Crystal, Space group, System, Functional, Volume [Å3/atom], measured
monoclinic ScHfFeGe₂, C2/m, -, MACE-MPA-0 (machine-learned potential), 16.8, -
3R-WS2, R3m, +0.5% uniaxial strain along [1-100], HSE06+D3, 18.1, unstrained WS2 (R3m): volume 17.74 Å³/atom (diffraction)